Simulation summary

ordered CaAs0.25P2.75 (P1), (100) in-plane biaxial strain of +2% by GGA-PBEsol (remark: doubtful) => ε(0) 23.0
K6O2S (P-31m) by GGA-PBEsol => lowest optical phonon frequency at Γ (imaginary shown as negative) 37.22 1/cm
Zr3Ti3MnCo2Pd3 (Cmm2) by SevenNet-l3i5 (machine-learned potential) => bulk elastic modulus 141 GPa
LuSc3Zn2In2 (I4mm) by GGA-PBEsol => polycrystalline longitudinal sound velocity 4.396 km/s, polycrystalline transverse sound velocity 2.458 km/s, ΘD (elastic) 298.7 K
TiSeTe (C2/m) by r2SCAN+rVV10 => lowest optical phonon frequency at Γ (imaginary shown as negative) 83.35 1/cm
TaNb3C2Sb2 (P3m1) by GGA-PBEsol => elastic modulus C33 291.3 GPa, elastic modulus C44 121.5 GPa, Hill-averaged Poisson ratio 0.306, polycrystalline longitudinal sound velocity 5.598 km/s, polycrystalline transverse sound velocity 2.958 km/s, ΘD (elastic) 394.8 K
Hf2SiB6 (P6/mmm) by HSE => volume per atom 9.7 Å3/atom
Ga2Se2Te (I4_1md), uniaxial [001] strain of -2% by HSEsol => volume per atom 27.7 Å3/atom; vs measured: unstrained Ga2Se2Te (I41md): volume 28.26 Å³/atom (diffraction)
Pb2VO4 (I4/mmm) by GGA-PBEsol => volume per atom 13.3 Å3/atom
VWP2 (P-3m1) by PET-OMat-S (machine-learned potential) => bulk elastic modulus 189 GPa
ordered Cd0.75Zn0.25O (P-43m) by HISS => calculated minimum direct band gap 2.029 eV; vs measured: Cd0.75Zn0.25O (alloy, Fm-3m): optical gap 2.8 eV
InGa3Al2As6 (Pmm2) by GGA-PBEsol => polycrystalline transverse sound velocity 2.816 km/s, ΘD (elastic) 324.8 K
Sr2BiSbO6 (R-3) by SevenNet-l3i5 (machine-learned potential) => formation energy from the elements -2.05 eV atom⁻¹
W3Te5S (Cm) by rVV10 => lowest optical phonon frequency at Γ (imaginary shown as negative) 27.37 1/cm
Pd2Ga3 (P-3m1) by r2SCAN-L => DOS near EF (about ±0.2 eV) 0.283 states/eV per atom
LaCuAl2Ga (I4mm), (001) in-plane biaxial strain of +1.5% by rMS-RPBEl => volume per atom 19.7 Å3/atom
Cu2SiS3 (Cmc2_1), uniaxial [100] strain of +1% by r2SCAN+rVV10 => volume per atom 17.3 Å3/atom
CdSnZn2Te4 (I-4), +1.5% uniaxial strain along [001], other dimensions held by PET-OMat-S (machine-learned potential) (remark: without LO-TO splitting) => maximum zone-center phonon frequency (no LO-TO splitting) 155 1/cm
Au2Ga2SeTe3 (C2) by r²SCAN => volume per atom 28.7 Å3/atom
HgZn4Te5 (Imm2) by HISS => calculated minimum direct band gap 1.934 eV
Pb3Sn3SeS5 (Cm), (100) in-plane biaxial strain of -0.75% by GGA-PBEsol (remark: without LO-TO splitting) => maximum zone-center phonon frequency (no LO-TO splitting) 224 1/cm
YAg5 (F-43m) by BLYP => DOS near EF (about ±0.2 eV) 0.636 states/eV per atom
KCsS (P6_3/mmc) by GGA-PBEsol => electron effective mass 0.30 m₀
ordered SiSe1.75S0.25 (P3m1) by LDA => bulk elastic modulus 42 GPa
TaNb2VC4 (P3m1) by r²SCAN => DOS near EF (about ±0.2 eV) 0.632 states/eV per atom
NaCuInGaTe4 (I-4) by vdW-DF-cx => directionally averaged hole effective mass (harmonic mean) 0.174 m₀
TiPt2Se5Te (Cm), in the ZrPt2Se5Te lattice by HSE06+D3(BJ) => calculated VBM–CBM gap 0.31 eV
TaZrC2 (Pmmn) by GGA-PBEsol => calculated VBM–CBM gap 0.00 eV
CaSiSeO6 (P312) by G0W0+BSE => binding energy of the lowest Q = 0 exciton 1.758 eV, excitation energy of the lowest-lying bright excitonic state 4.994 eV, n at 589 nm including e–h interaction 1.824
Sc2ZrN3 (P-3m1) by PET-OMat-S (machine-learned potential) => volume per atom 11.7 Å3/atom
Mo2Si (P-3m1) by GGA-PBEsol => ρ0λ within the basal plane 8.316 10⁻¹⁶ Ω m², c-axis resistivity scaling figure of merit (ρ0λ) 5.649 10⁻¹⁶ Ω m²
LaPd4Zn (Cmmm), -4.5% biaxial strain in the (100) plane by PET-OMat-S (machine-learned potential) => lowest optical phonon frequency at Γ (imaginary shown as negative) 52.16 1/cm